First-principles data

1. Mo4SSe7 (space group P3m1, trigonal), +0.8% biaxial strain in the (0001) plane: PBE+D3(BJ) hole conductivity effective mass (directional harmonic mean) 0.985 m₀, E_strain 1.603 meV per atom, mean biaxial stress (tension positive) 1.780 GPa
2. In4P3Sb (space group P3m1, trigonal): optB88-vdW V/N 29.3 Å3/atom
3. LaNbO4 (space group P-4m2, tetragonal), at 12 GPa: DFT-HSE06 theoretical Eg 2.85 eV; vs experimental value: LaNbO4 (monoclinic fergusonite, C2/c) at ambient pressure: band gap 4.35 eV (powder, UV-vis diffuse reflectance)
4. SrIn2SbP (space group P63mc), +0.5% uniaxial strain along [0001]: PET-MAD-S 1.6 (machine-learned potential) V/N 30.3 Å3/atom
5. Ga6AsSb5 (space group Cm), +1% biaxial strain in the (001) plane: PBE+D3 theoretical Eg 0.00 eV
6. ZrPdPb2 (space group P4/nmm, tetragonal): PET-MAD-S 1.6 (machine-learned potential) (remark: without LO-TO splitting) highest optical phonon frequency at Γ 146 cm^-1
7. RhCo (space group Pm, monoclinic): DFT-PBE near-Fermi-level density of states (DOS, window half-width ≈ 0.2 eV) 1.315 states/eV per atom, spin polarization near EF -17.97 %, maximum atom-resolved spin moment 1.845 Bohr magnetons
8. Ba2SrTi3O9 (space group Pm, monoclinic), +2.4% biaxial strain in the (001) plane: WC (remark: doubtful) hole conductivity effective mass (directional harmonic mean) 1.191 m₀
9. KTiSe2 (space group R3m, rhombohedral): DFT (LDA) total magnetic moment per atom 0.00 μ_B/atom
10. NiAl5 (space group R-3c, rhombohedral): MACE-MPA-0 (machine-learned potential) V/N 14.7 Å3/atom
11. Cs2NaYCl6 (space group I4/mmm, tetragonal): DFT-r2SCAN V/N 30.8 Å3/atom; vs experimental value: Cs2NaYCl6 (Fm-3m): volume 30.97 Å³/atom (diffraction)
12. In2GaAlO6 (space group P-6m2): DFT-PBE bulk elastic modulus 175 GPa
13. CaMg2Bi2 (space group P-3m1, trigonal): DFT (LDA) lowest zone-center optical phonon frequency (negative if imaginary) 61.42 cm^-1
14. V2MoO8, sheet, +1% uniaxial strain along a shortest lattice vector: DFT-r2SCAN lateral strain ε_lat (in-plane) -0.700 %
15. SnGeSeTe (space group P4mm, tetragonal): PET-OMat-S (machine-learned potential) isotropic shear modulus μ (Hill approximation) 13.73 GPa, E_VRH 35.17 GPa, Voigt-Reuss-Hill Poisson ratio ν_VRH 0.281, longitudinal sound velocity vl (polycrystalline) 2.822 km s⁻¹, transverse elastic wave velocity in the polycrystal 1.558 km s⁻¹, Debye temperature from elastic constants 167.8 K
16. TiMoN2 (space group Pmm2, orthorhombic): MACE-MPA-0 (machine-learned potential) formation energy from the elements -0.94 eV atom⁻¹
17. Zn2SSe (space group P3m1, trigonal): DFT-PBEsol ρ 4.835 g cm⁻³, average nearest-neighbor distance 2.350 angstrom, a-axis lattice constant 3.878 angstrom, c lattice constant 6.375 angstrom, avg. NN distance at the Zn site (4 neighbors) 2.381 angstrom
18. zinc-blende GaAs (space group F-43m), -1.5% biaxial strain in the (110) plane: PBE0 theoretical Eg 1.57 eV; vs experimental value: unstrained GaAs (ZnS type, F-43m): band gap 1.35 eV (298 K)
19. IrSi (space group Pm-3m): WC (remark: doubtful: it includes the strain energy of another functional's geometry) energy difference ΔE with respect to the Pnma phase 401.4 meV per atom
20. HfPtSi (space group Pnma), +3% uniaxial strain along [001]: DFT-PBEsol theoretical Eg 0.00 eV
21. ScPO4 (space group I-4, tetragonal): DFT-r2SCAN (remark: doubtful) hole conductivity effective mass (directional harmonic mean) 2.076 m₀
22. B2 LiAu: DFT-r2SCAN ρ 11.60 g cm⁻³
23. Na4FeO3 (space group Cc), +2% uniaxial strain along [001]: DFT-r2SCAN maximum first-shell bond length around iron 1.881 angstrom, mean transverse strain ε_trans -0.414 %
24. VTaSiGe (space group Pmm2, orthorhombic), at 16 GPa: DFT-PBE near-Fermi-level density of states (DOS, window half-width ≈ 0.2 eV) 0.501 states/eV per atom
25. CoPdPt2Ge2Si2 (space group I4mm, tetragonal), +0.5% biaxial strain in the (001) plane: PET-OMAD-S (machine-learned potential) E_strain 0.545 meV per atom, mean biaxial stress (tension positive) 1.210 GPa
26. GaAlNP (space group P3m1): DFT-PBE elastic tensor component C44 49.35 GPa
27. Ni6GaAl (space group P4/mmm), -1.5% biaxial strain in the (001) plane: DFT-PBEsol a-axis lattice constant 3.470 angstrom, c lattice constant 7.185 angstrom, ρ 8.614 g cm⁻³, average nearest-neighbor distance 2.454 angstrom, minimum first-shell distance around Ga 2.454 angstrom, maximum first-shell bond length around gallium 2.502 angstrom
28. Al2AsSb (space group P-4m2), +2% uniaxial strain along [110]: DFT-PBEsol mean transverse strain ε_trans -0.646 %
29. ZnSnO3 (space group R32), +2% biaxial strain in the (0001) plane: MACE-MPA-0 (machine-learned potential) V/N 12.1 Å3/atom
30. cubic perovskite SnTiO3: MACE-MPA-0 (machine-learned potential) bulk elastic modulus 187 GPa; vs experimental value: SnTiO3 (R-3): bulk modulus 23 GPa (synchrotron powder diffraction in a diamond anvil cell to 19 GPa)
31. Sn2GaNbO6 (space group P4/mmm, tetragonal): DFT-PBE hole conductivity effective mass (directional harmonic mean) 0.379 m₀
32. InScB2S6 (space group R-3, rhombohedral): DFT-PBEsol theoretical Eg 1.24 eV